Calculated properties

According to r2SCAN meta-GGA, Mg6Ni in P-1 has a volume of 19.6 Å³ per atom. At the r2SCAN meta-GGA level, TiS2 (titanium disulphide) in P-3m1 (non-spin-polarized) shows a volume of 20.2 Å³ per atom. When TiS2 (P-3m1) is measured, the volume is 18.96 Å³/atom (diffraction). At the r2SCAN meta-GGA level, Sr2Cu(SeO3)2Cl2 in P2_1/c shows a volume of 16.3 Å³ per atom. At the r2SCAN meta-GGA level, CsCl-type iron monoaluminide (non-spin-polarized) shows a volume of 11.5 Å³ per atom. Measurements on FeAl (Pm-3m) find a volume of 12.32 Å³/atom (diffraction). At the r2SCAN meta-GGA level, PbZnF6 in R-3 shows a volume of 13.8 Å³ per atom. Experimentally, it has a volume of 13.86 Å³/atom (diffraction). At the r²SCAN+rVV10 level, Ga8BiAs7 in F-43m shows a volume of 23.5 Å³ per atom. According to r2SCAN meta-GGA, Si2N3H (silicon nitride imide) in Cmc2_1 has a volume of 10.0 Å³ per atom. According to HSE06 hybrid DFT, Zn2BeO3 in Imm2 has a volume of 10.0 Å³ per atom. According to r²SCAN+U, Ba6Ni5O15 in R32 has a volume of 13.9 Å³ per atom. According to LAK, Rb2SiP2 in Ibam has a volume of 29.7 Å³ per atom. According to r2SCAN meta-GGA, ZnNi2O4 in I4_1/a has a volume of 9.8 Å³ per atom. At the r2SCAN meta-GGA level, MgSn2O5 in C2/c shows a volume of 11.9 Å³ per atom.